When MoGaN2 (P3m1) is calculated with HSE06, the calculated band gap is 0.00 eV.
When Cd2ZnSe3 (Cc) is calculated with PBEsol, the calculated band gap is 0.66 eV. Measurements on Cd2ZnSe3 (alloy, P63mc) find a band gap of 1.99 eV (295 K, photoluminescence).